Simulation summary

With HSE06+D3, we obtain for LaZnGeI in R-3m (+1.2% biaxial strain in the (0001) plane) a lattice constant a of 4.396 Å, a lattice constant c of 43.05 Å, a density of 5.585 g/cm³, a mean distance to the nearest neighbour of 2.889 Å, a shortest distance from Zn to its first shell of neighbours of 2.627 Å and a longest distance from Zn to its first shell of neighbours of 2.635 Å.

Calculations on Sr2FeIr4Ge3 in P-4m2 (-0.75% uniaxial strain along [110]) with PBEsol yield a lattice constant a of 4.185 Å, a lattice constant c of 10.36 Å, a density of 11.15 g/cm³, a mean distance to the nearest neighbour of 2.624 Å, a shortest distance from Fe to its first shell of neighbours of 2.479 Å and a longest distance from Fe to its first shell of neighbours of 2.479 Å.

Calculations on V5Cr3 in P4/mmm (-1% uniaxial strain along [110]) with r2SCAN yield a lattice constant a of 2.913 Å, a lattice constant c of 11.72 Å, a density of 6.854 g/cm³, a mean distance to the nearest neighbour of 2.475 Å, a shortest distance from V to its first shell of neighbours of 2.463 Å and a longest distance from V to its first shell of neighbours of 3.016 Å.

With PBEsol, we obtain for Co5 Ge3 Ni1 in P63/mcm (at 2 GPa) a lattice constant a of 6.857 Å, a lattice constant c of 4.924 Å, a density of 9.463 g/cm³, a mean distance to the nearest neighbour of 2.342 Å, a shortest distance from Ge to its first shell of neighbours of 2.281 Å and a longest distance from Ge to its first shell of neighbours of 2.673 Å.

With r2SCAN+D3(BJ), we obtain for S1 Sb1 in P-3m1 (-1% biaxial strain in the (0001) plane) a lattice constant a of 3.913 Å, a lattice constant c of 23.09 Å, a density of 5.004 g/cm³, a mean distance to the nearest neighbour of 2.725 Å, a shortest distance from S to its first shell of neighbours of 2.659 Å and a longest distance from S to its first shell of neighbours of 2.889 Å.

Calculations on Se1 Sn3 Te2 in P-3m1 with r2SCAN yield a lattice constant a of 4.427 Å, a lattice constant c of 10.80 Å, a density of 6.255 g/cm³, a mean distance to the nearest neighbour of 3.105 Å, a shortest distance from Se to its first shell of neighbours of 3.039 Å and a longest distance from Se to its first shell of neighbours of 3.039 Å.

With r2SCAN, we obtain for Ga1 N1 O1 Zn1 in Pca21 (-3% uniaxial strain along [100]) a lattice constant a of 5.406 Å, a lattice constant b of 6.507 Å, a lattice constant c of 5.244 Å, a density of 5.946 g/cm³, a mean distance to the nearest neighbour of 1.928 Å and a shortest distance from Ga to its first shell of neighbours of 1.908 Å.

With HSE06, we obtain for B-Ta2O5 in C2/c (-4.5% uniaxial strain along [100]) a lattice constant a of 12.24 Å, a lattice constant b of 4.946 Å, a lattice constant c of 5.588 Å, a density of 8.910 g/cm³, a mean distance to the nearest neighbour of 1.876 Å and a shortest distance from Ta to its first shell of neighbours of 1.822 Å. Experiment gives Ta2O5 (C2/c) a = 12.785, b = 4.854, c = 5.528 Å (X-ray powder diffraction, on the paper's own axes). Experiment gives unstrained Ta2O5 (β (orthorhombic)) a density of 8.18 g/cm³ (296 K).